Calculated properties

r²SCAN+rVV10 predicts that COSe (R3m) (constrained to the COS lattice) has a computed energy gap of 3.88 eV.

MS1 predicts that wurtzite cadmium(II) telluride (P6$_3$mc) has a computed energy gap of 0.95 eV. Experiment gives CdTe (P63mc) a band gap of 1.47 eV (film, UV-Vis absorption).

r²SCAN gives AlCu (Pmma) (constrained to the AgAl lattice) a computed energy gap of 0.00 eV. Experimentally, unstrained AlCu (C2/m) has a band gap of 0 eV (metallic, no gap).

r²SCAN predicts that C$_7$Si$_9$ (R3m) has a computed energy gap of 0.00 eV.

HSE06+D3(BJ) gives fluorite cadmium(II) fluoride (Fm-3m) a computed energy gap of 5.08 eV. In experiments on CdF2 (Fm-3m), the band gap is 7.8 eV (an indirect gap, at an unstated temperature).

QSGW predicts that SrKSb (F-43m) has a computed energy gap of 2.61 eV.

HSE06 predicts that ZnCd$_2$MgSO$_3$ (Pm) has a computed energy gap of 1.71 eV.

HSE03 predicts that RbCuS (P63/mmc) has a computed energy gap of 1.31 eV.

r²SCAN gives pyrite iron disulphide (at 15 gigapascals) a computed energy gap of 0.76 eV.

vdW-DF-cx predicts that lanthanum orthotantalate (I4$_1$/a) (+3.6% equibiaxial strain in (001)) has a computed energy gap of 4.46 eV.

PBEsol+DMFT predicts that Rh3AsP (I212121) has a computed energy gap of 0.00 eV.

HISS predicts that ordered Hf$_{0.5}$Zr$_{1.5}$Cu (P4mm) has a computed energy gap of 0.00 eV.

HSE12s gives Hf3CN2 (Immm) a computed energy gap of 0.00 eV.

HSE06 gives ScPd2ZnGa2 (P-3m1) a computed energy gap of 0.00 eV.

vdW-DF2 gives Rh$_3$RuMo$_2$Si$_2$ (I4mm) (-2.4% [110] uniaxial strain) a computed energy gap of 0.00 eV.

r²SCAN gives CuNi$_2$Mo (P4/mmm) a computed energy gap of 0.00 eV.

HSE06 predicts that magnesium nitride chloride (R-3m) has a computed energy gap of 3.61 eV.

HSE06+D3(BJ) gives As2OSeS (P1, triclinic) a computed energy gap of 1.27 eV.

PBEsol gives MgCaPH (R-3m) (+1% equibiaxial strain in (11-20)) a computed energy gap of 1.09 eV.

HSE12s gives AuCuAg$_2$Cs$_4$Te$_4$ (Imm2) a computed energy gap of 1.01 eV.

HSE06 predicts that Mg2Hg4Se5S (Cm) has a computed energy gap of 1.16 eV.

HSE06 predicts that kesterite copper zinc tin sulfide has a computed energy gap of 1.31 eV.

HSE06 gives ordered GaSe$_{0.5}$S$_{0.5}$ (Pmn2$_1$) a computed energy gap of 2.32 eV.

HSE06 predicts that Ag$_2$Hf$_2$ScY (P-1) has a computed energy gap of 0.00 eV.

HSE12s gives MoTa$_2$Ti$_2$ (P-1) a computed energy gap of 0.00 eV.

r²SCANh predicts that wurtzite boron monophosphide (P6$_3$mc) ([11-20] axis strained by +3%, remaining dimensions unchanged) has a computed energy gap of 1.39 eV. Experiment gives unstrained BP (F-43m) a band gap of 2.0 eV (300 K).

HSE06 gives IrTi$_3$Zr$_2$ (R-3m) a computed energy gap of 0.00 eV.

HSE06 gives L12 MnZn3 (Pm-3m) (remark: not the ground state) a computed energy gap of 0.00 eV.

PBEsol predicts that titanium tritelluride (P4/mmm) has a computed energy gap of 0.00 eV.

HLE17 predicts that ordered In$_{0.8}$Al$_{0.2}$Sb (I-4m2) has a computed energy gap of 0.00 eV.

DSH gives ordered SrBr$_{0.75}$Cl$_{1.25}$ (Pm) (applied [100]–[010] shear of +5.4%) a computed energy gap of 8.04 eV.

evGW0@r²SCAN predicts that InCdPTe (R3m) has a computed energy gap of 0.58 eV.